Simulation summary

Ba2YbBiO6 [R-3, rhombohedral] was studied in r2SCAN, where its conduction-band effective mass equals 10.00 mₑ.

Within r2SCAN, ordered MgHf0.5Zr0.5 [P2_1/m, monoclinic] is found to have an average QTAIM charge of Mg of 0.51 e, an average QTAIM charge of Hf of -1.02 e and an average QTAIM charge of Zr of -0.01 e.

O [P42/mnm] was studied in r2SCAN+rVV10, where its electron effective mass mn* (density of states) equals 5.3 mₑ, its effective density of states at the conduction band edge at 300 K equals 3e+20 cm⁻³, its spacing of the two lowest conduction bands in the spin channel of the CBM equals 0.39 eV, its hole effective mass mh* equals 21 mₑ, its valence-band density-of-states effective mass equals 43 mₑ and its valence band effective density of states Nv at 300 K equals 7.1e+21 cm⁻³.

Na3Eu(PO4)2 [C2/m, monoclinic] was studied in r2SCAN, where its splitting between the top valence band and the next same-spin band equals 0.01 eV.

Within r2SCAN+rVV10, BaCuAgSb2 [I-4m2, tetragonal] is found to have a plasma frequency of 2.58 eV, a √⟨v_F²⟩ of 4.70 ×10⁵ m/s, a bulk resistivity × electron mean free path of 38.7 ×10⁻¹⁶ Ω m², an ωp,min of 2.57 eV, a maximum Drude plasma frequency of 2.59 eV and a ρλ product along the best axis of 35.4 ×10⁻¹⁶ Ω m².

V2W3Mo2 [C2/m, monoclinic] was studied in r2SCAN, where its 400–700 nm absorption cross section per volume of a sphere in water in the small-particle limit equals 10 μm²/μm³ and its 700–1350 nm absorption cross section per volume of a sphere in water in the small-particle limit equals 4.0 μm²/μm³.

Within r2SCAN+rVV10, Cs6Au2HCl3 [C2/m, monoclinic] is found to have a 5p-projected electron count per Cs site in the occupied bands of 6.0, an occupied Cs 5p band centre relative to the VBM of -8.03 eV, a 5d-projected electron count per Au site in the occupied bands of 10, an occupied Au 5d band centre relative to the VBM of -1.89 eV, a 1s-projected electron count per H site in the occupied bands of 1.6 and an occupied H 1s band centre relative to the VBM of -0.04 eV.

LaNiPdGa [P-3m1, trigonal] was studied in r2SCAN, where its atomic volume equals 19.5 Å^3/atom.

Fe5B2 [Cmmm, orthorhombic] was studied in r2SCAN, where its average QTAIM charge of Fe equals 0.22 e and its average QTAIM charge of B equals -0.56 e.

Within r2SCAN, CaMg14Co [Pm, monoclinic] is found to have a theoretical E_gap of 0.00 eV.

Sr3Rh4Pb13 [Pm-3n, cubic] was studied in r2SCAN, where its Sr 4d PDOS at EF (states/eV/Sr atom) equals 0.29, its Rh 4d PDOS at EF (states/eV/Rh atom) equals 0.52, its Pb 6s PDOS at EF (states/eV/Pb atom) equals 0.075 and its Pb 6p PDOS at EF (states/eV/Pb atom) equals 0.38.

Mg2FeWO6 [P1, triclinic] was studied in r2SCAN+U, where its average QTAIM charge of Mg equals 1.76 e, its average QTAIM charge of Fe equals 1.50 e, its average QTAIM charge of W equals 3.19 e and its average QTAIM charge of O equals -1.37 e.

Within r2SCAN+rVV10, C32H26Mn2N4O10 [P-1, triclinic] is found to have an atomic volume of 9.4 Å^3/atom.

Within r2SCAN, YbAs [Fm-3m, cubic] is found to have a plasma frequency of 3.39 eV, a √⟨v_F²⟩ of 1.99 ×10⁵ m/s and a bulk resistivity × electron mean free path of 11.7 ×10⁻¹⁶ Ω m².

In experiments on C13H4O2S5 (P-1), the volume is 13.78 Å³/atom (296 K, diffraction). Within r2SCAN+rVV10, C13H4O2S5 [P-1, triclinic] is found to have an atomic volume of 13.0 Å^3/atom.

Within r2SCAN, BaCeMoN4 [P21/m] is found to have a ΔEf of -1.10 eV per atom.

Ti6O11 [P-1, triclinic] was studied in r2SCAN+U, where its minimum Ti–O interatomic distance equals 1.87 Å.

ZnAl5 [Amm2, orthorhombic] was studied in r2SCAN, where its reflectance at a wavelength of 450 nm equals 94 %, its reflectance at a wavelength of 550 nm equals 94 %, its reflectance at a wavelength of 633 nm equals 93 % and its reflectance at a wavelength of 650 nm equals 93 %.

Within r2SCAN, LaGeO3Cl [C2/m, monoclinic] is found to have a ⟨V_Bader⟩(La) of 19.4 Å^3, a ⟨V_Bader⟩(Ge) of 6.5 Å^3, a ⟨V_Bader⟩(O) of 13.7 Å^3 and a ⟨V_Bader⟩(Cl) of 29.9 Å^3.

Na3Li3Mn2(CO3)2(PO4)2 [P1] was studied in r2SCAN+U, where its total magnetic moment per atom equals 0.00 μB/atom.

Within r2SCAN, KSbB2O6 [Cc, monoclinic] is found to have a rigidity modulus of 34.1 GPa, a modulus of elasticity in tension of 86.6 GPa, a ν of 0.27, a density of 3.75 g/cm^3, an incompressibility K of 55.0 GPa and a Ranganathan–Ostoja-Starzewski anisotropy index of 12.

Tl2PuTeSe4 [P2/m] was studied in r2SCAN+rVV10, where its abs(m_spin) on Pu (SOC) equals 4.11 Bohr magnetons and its total spin magnetization with SOC equals 4.05 μB per formula unit.

Within r2SCAN, Ba7Ti(BO3)6 [R-3, rhombohedral] is found to have a stiffness coefficient c15 of 0.3 GPa.

BaSrPdAl [R3m] was studied in r2SCAN+rVV10, where its ρ × λ (worst axis) equals 46.9 ×10⁻¹⁶ Ω m² and its transport spin polarisation equals -35 %.

Within r2SCAN, Pt5Ge [P-1] is found to have an average imaginary part of the interband relative permittivity (800–2500 nm) of 49.

Rh6IrAl [P4/mmm, tetragonal] was studied in r2SCAN, where its plasma frequency equals 5.10 eV, its √⟨v_F²⟩ equals 4.21 ×10⁵ m/s, its bulk resistivity × electron mean free path equals 8.88 ×10⁻¹⁶ Ω m², its ωp,min equals 3.66 eV, its maximum Drude plasma frequency equals 5.69 eV and its ρλ product along the best axis equals 7.47 ×10⁻¹⁶ Ω m².

Within r2SCAN+rVV10, LiHgBr3 [Cmc2_1, orthorhombic] is found to have a ΔEf of -0.99 eV per atom.

Within r2SCAN+rVV10 shifted to the HSE06 gap, ordered RbBr0.625Cl0.375 [R-3m, rhombohedral] is found to have a lowest photon energy with direct absorption coefficient α_dir ≥ 1 μm⁻¹ of 5.69 eV, a theoretical excess of the optical onset over the energy gap of 0.03 eV, a lowest photon energy with direct absorption coefficient α_dir ≥ 10 μm⁻¹ of 6.58 eV, an α_dir(589 nm) of 0.00 per μm and an ideal PCE at 0.5 μm absorber thickness (direct transitions only) of 0.0 %.

Rb2TlNi2F7 [I4/mmm, tetragonal] was studied in r2SCAN+U, where its E_hull equals 17 meV per atom, its density equals 5.67 g/cm^3 and its formation energy with SOC equals -2.490 eV per atom.

TiV2Al4 [I4/mmm, tetragonal] was studied in r2SCAN, where its ħω_p (intraband, unscreened) equals 2.07 eV, its lowest plasmon energy equals 17.24 eV, its solar absorptivity of the opaque material equals 46 %, its visible transmittance T_vis at a film thickness of 10 nm equals 28 %, its spectral width of the hyperbolic regime equals 0.00 eV and its average imaginary part of the interband relative permittivity (800–2500 nm) equals 41.

Within r2SCAN+U, Li4Cr2Sn3V3O16 [P1, triclinic] is found to have a ⟨V_Bader⟩(Li) of 3.0 Å^3, a ⟨V_Bader⟩(Cr) of 8.4 Å^3, a ⟨V_Bader⟩(Sn) of 9.8 Å^3, a ⟨V_Bader⟩(V) of 7.7 Å^3 and a ⟨V_Bader⟩(O) of 13.6 Å^3.

Within r2SCAN, YPd6Au6 [Immm, orthorhombic] is found to have an average imaginary part of the interband relative permittivity (800–2500 nm) of 39.